Simulation summary

## cubic SiC (silicon carbide) in F-43m, #216, at the lattice parameters of GeC
GW (G₀W₀@LDA) results
calculated VBM–CBM gap: 2.2 eV
lab value: unstrained SiC (cubic, F-43m): band gap 2.39 eV (300 K)

## tetragonal NbN (niobium nitride) in I41md, #109
DFT (PBE) results
calculated VBM–CBM gap: 0.3 eV
lab value: NbN (Fm-3m): band gap 0 eV (a metal, no gap)

## rutile tin dioxide, (001) biaxial strain, ε = -1%
HSE06@PBE results
calculated VBM–CBM gap: 2.4 eV
lab value: SnO2 (P42/mnm): band gap 3.5 eV (n-type electrode)

## trigonal AgSb2AlS5 in P3m1, #156
HSEsol results
calculated VBM–CBM gap: 0.0 eV